DFT results

| Compound | Symmetry | Method | Remark | Result | measured |
|---|---|---|---|---|---|
| BiCsGeS<sub>4</sub> | P2<sub>1</sub>/c | r²SCAN | - | average volume per atom 30 Å³ per atom | volume 28.72 Å³/atom (153 K, diffraction) |
| rock-salt CaO | Fm-3m | revPBE | - | elastic tensor component C<sub>33</sub> 181 GPa; elastic tensor component C<sub>44</sub> 74.1 GPa; elastic tensor component C<sub>66</sub> 74.1 GPa | C44 80.6 GPa (298 K, quoted from Dragoo and Spain) |
| half-Heusler NiSnZr | F-43m | vdW-DF3-opt2 | - | bulk modulus B<sub>0</sub> 129 GPa | - |
| trirutile MgO<sub>6</sub>Ta<sub>2</sub> | - | B3LYP | - | E<sub>form</sub> -3.2 eV/atom | - |
| Li2SO4·H2O | P21 | HSE | - | average volume per atom 10 Å³ per atom | volume 10.33 Å³/atom (diffraction) |
| C14 HfMn2 | P63/mmc | r2SCAN+D4 | - | length of lattice vector a 5.140 Å; c-axis length 8.238 Å | a = 4.995, c = 8.213 Å (diffraction) |
| LaO<sub>3</sub>Rh | Pnma | HSEsol | - | length of lattice vector a 5.651 Å; lattice constant b 7.808 Å; c-axis length 5.456 Å | a = 3.94 Å (perovskite, only a listed, on the paper's own axes) |
| orthoferrosilite (FeO<sub>3</sub>Si) | - | r2SCANh | - | G<sub>iso</sub> 55.2 GPa; isotropic Young's modulus 138 GPa; isotropic Poisson ratio ν 0.251; elastic tensor component C<sub>11</sub> 154 GPa; elastic tensor component C<sub>12</sub> 63.5 GPa; elastic tensor component C<sub>13</sub> 36.4 GPa | shear modulus 52 GPa (ferrosilite, 298 K, Voigt-Reuss-Hill average), Poisson's ratio 0.28 (295 K, Voigt-Reuss-Hill average of measured elastic constants) |
| Ge<sub>3</sub>O<sub>11</sub>Pb<sub>5</sub> | P3 | vdW-DF2 | - | elastic tensor component C<sub>33</sub> 75.5 GPa; elastic tensor component C<sub>44</sub> 17.8 GPa; elastic tensor component C<sub>66</sub> 19.6 GPa | C33 93 GPa (298 K, ultrasonic pulse superposition), C44 22.3 GPa (298 K, ultrasonic), C66 21.3 GPa (298 K, ultrasonic pulse superposition) |
| D8m Mo<sub>5</sub>Si<sub>3</sub> | - | rev-vdW-DF2 | - | average volume per atom 14 Å³ per atom | volume 14.17 Å³/atom (diffraction) |
| Au<sub>2</sub>Ge<sub>2</sub>La | I4/mmm | r2SCAN+rVV10 | - | length of lattice vector a 4.443 Å; c-axis length 10.459 Å | a = 4.422, c = 10.45 Å (ThCr2Si2-type tetragonal, 300 K, powder XRD) |
| alpha-Al<sub>2</sub>O<sub>3</sub> | - | revTPSS | - | elastic tensor component C<sub>33</sub> 468 GPa; elastic tensor component C<sub>44</sub> 142 GPa; elastic tensor component C<sub>66</sub> 157 GPa | C33 499 GPa (α (sapphire), single crystal), C44 147 GPa (trigonal, single crystal, 298 K, adiabatic), C66 167 GPa (trigonal, single crystal) |
| α-Dy | - | rVV10 | 4f moments left out | net spin moment 0.0 Bohr magnetons per atom | saturation moment per atom 10.2 μB (0 K) |
| 1T-Se<sub>2</sub>Sn | - | r²SCAN | - | cohesive energy E<sub>coh</sub> 3.19 eV/atom | cohesive energy 3.03 eV per atom (heats of formation) |
| CdI2-type Cl<sub>2</sub>V | - | r²SCAN | - | E<sub>form</sub> -1.7 eV/atom | formation enthalpy -452 kJ/mol (298 K) |
| paraelectric ISSb | Pnma | GGA-PBEsol | - | optical permittivity ε<sub>opt</sub> 11.0 | ISSb (phase not stated): electronic permittivity 10 (along c, 295 K) |